{"compound": "CdZn₃Se₄", "space_group": "Pmm2", "system": "+3.6% biaxial strain in the (100) plane", "experiment": "CdZn3Se4 (alloy, F-43m): band gap 2.46 eV (film, 15 K, photoluminescence)", "method": "HSE06@PBE", "calculated smallest valence-to-conduction band gap at the same k-point [eV]": 1.345}
{"compound": "AlBiO3", "space_group": "R-3", "system": "+2.4% biaxial strain in the (0001) plane", "method": "PBE+D3(BJ)", "V/N [Å^3/atom]": 13.9}
{"compound": "fluorite-type SnO₂", "experiment": "SnO2 (P42/mnm): band gap 3.5 eV (approximate)", "method": "GGA-PBE", "remark": "doubtful: the gap is so narrow that the bands may be crossed or inverted", "calculated electronic band gap [eV]": 0.12}
{"compound": "Cd₆S₃SeTe₂", "space_group": "P3m1", "system": "+1% biaxial strain in the (11-20) plane", "method": "DFT-LDA", "strain-induced change in total energy [meV/atom]": 1.165, "average in-plane stress (σxx + σyy)/2 (tensile > 0) [GPa]": 0.740}
{"compound": "In₂GaAlS₆", "space_group": "R3", "method": "MS2", "hole effective mass mh* harmonically averaged over directions [m₀]": 0.671}
{"compound": "rock-salt TiN", "space_group": "Fm-3m", "system": "+0.75% uniaxial strain along [110]", "method": "DFT-LDA", "lowest Γ-point phonon frequency excluding acoustic modes (imaginary reported as negative) [cm⁻¹]": 544.4}
{"compound": "KLaHf2O6", "space_group": "P4/mmm", "method": "GGA-PBEsol", "ΔHf [eV atom⁻¹]": -3.35}
{"compound": "HfNb₃O₈", "space_group": "Pmmm", "method": "r²SCAN", "density of states within about 0.4 eV of the Fermi energy [states/eV per atom]": 0.414}
{"compound": "K₂PbGeO₄", "space_group": "C2", "method": "GGA-PBEsol", "remark": "without LO-TO splitting", "top zone-centre optical mode [cm⁻¹]": 694}
{"compound": "HfTiO₄", "space_group": "Pmc2₁", "method": "r²SCAN", "distance from Hf to its farthest first-shell neighbor [Å]": 2.128}
{"compound": "Ca₃Hg₂", "space_group": "P4/mbm", "system": "+1.5% biaxial strain in the (110) plane", "method": "CHGNet 0.3.0 (machine-learned potential)", "V/N [Å^3/atom]": 31.3}
{"compound": "HfTi3AlN3", "space_group": "P-3m1", "method": "PET-OMat-S (machine-learned potential)", "lowest Γ-point phonon frequency excluding acoustic modes (imaginary reported as negative) [cm⁻¹]": 56.01}
{"compound": "CoCu₂Al", "space_group": "R3m", "method": "MACE-MPA-0 (machine-learned potential)", "shear modulus (VRH average) [GPa]": 52.16, "Hill Young's modulus EH [GPa]": 138.3, "C11 [GPa]": 208.7, "C12 [GPa]": 89.68, "C13 [GPa]": 84.82, "C33 [GPa]": 260.3}
{"compound": "NaAuC2N2", "space_group": "R-3", "method": "GGA-PBE", "ρ [g/cc]": 4.076, "average distance from each atom to its closest neighbor [Å]": 1.539, "cell length a [Å]": 6.709, "c-axis lattice parameter [Å]": 25.59, "⟨d⟩ from the Na site to its 6 NNs [Å]": 2.595}
{"compound": "YRh₃C", "space_group": "Pm3̄m", "system": "-1.5% uniaxial strain along [111]", "method": "GGA-PBEsol", "strain-induced change in total energy [meV/atom]": 2.317, "longitudinal stress in uniaxial tension (+) or compression (−) [GPa]": -3.449}
{"compound": "Hf3Ti2O10", "space_group": "I4/mmm", "method": "GGA-PBEsol", "remark": "doubtful", "hole effective mass mh* harmonically averaged over directions [m₀]": 0.653}
{"compound": "Al₂O₃", "space_group": "R3̄", "system": "+3% shear strain between [1-100] and [0001]", "experiment": "unstrained Al2O3 (α, R-3c): band gap 8.7 eV (single crystal)", "method": "PBE+D3", "calculated electronic band gap [eV]": 5.77}
{"compound": "ZnSnO₂", "space_group": "P4mm", "method": "DFT-LDA", "remark": "doubtful: it includes the strain energy of another functional's geometry", "ΔHf [eV atom⁻¹]": -1.35}
{"compound": "InAuSb₂", "space_group": "P3m1", "method": "PET-OMat-S (machine-learned potential)", "C44 [GPa]": 5.48}
{"compound": "half-Heusler ZrCoSb", "method": "GGA-PBE", "lowest Γ-point phonon frequency excluding acoustic modes (imaginary reported as negative) [cm⁻¹]": 198.5, "relative permittivity εr (electronic contribution, averaged over directions)": 18.63, "n_avg (long-wavelength limit, mean over directions)": 4.317, "birefringence (ne − no)": 0.000}
{"compound": "SrPd₂BiP", "space_group": "I4mm", "method": "DFT-LDA", "remark": "doubtful: it includes the strain energy of another functional's geometry", "ΔHf [eV atom⁻¹]": -0.68}
{"compound": "ZrTiS₄", "space_group": "P4̄m2", "method": "PET-MAD-S 1.6 (machine-learned potential)", "V/N [Å^3/atom]": 20.0}
{"compound": "SnSi₂", "space_group": "Imma", "method": "GGA-PBE", "remark": "doubtful", "density of states within about 0.2 eV of the Fermi energy [states/eV per atom]": 0.104}
{"compound": "Co₇FeNi₈", "space_group": "Fmmm", "method": "MEAM (force field)", "bulk modulus K [GPa]": 205}
{"compound": "NbW₂Mo", "space_group": "Pmmm", "method": "PET-OMat-S (machine-learned potential)", "V/N [Å^3/atom]": 16.5}
{"compound": "Ru₂IrNi", "space_group": "P3m1", "method": "r²SCAN", "density of states within about 0.2 eV of the Fermi energy [states/eV per atom]": 0.986}
{"compound": "CaH2", "space_group": "P42/nmc", "system": "at 16 GPa", "method": "PET-MAD-S 1.6+D3(BJ) (machine-learned potential)", "enthalpy difference with respect to the P42/mnm structure [meV/atom]": -300.8}
{"compound": "FeBr₂", "system": "2D sheet", "method": "DFT-LDA", "calculated electronic band gap [eV]": 0.00}
{"compound": "tetragonal LaOCl", "method": "GGA-PBEsol", "bulk modulus K [GPa]": 81}
{"compound": "Mn3Fe4Co", "space_group": "C2/m", "system": "+1% uniaxial strain along [100]", "method": "GGA-PBEsol", "distance from Fe to its farthest first-shell neighbor [Å]": 2.420, "⟨ε⊥⟩ [%]": -0.284}
{"compound": "In₂GaYN₄", "space_group": "I4̄", "method": "SevenNet-l3i5 (machine-learned potential)", "V/N [Å^3/atom]": 15.4}
{"compound": "GaAlAsSb", "space_group": "R3m", "method": "GGA-PBEsol", "lowest Γ-point phonon frequency excluding acoustic modes (imaginary reported as negative) [cm⁻¹]": 47.84}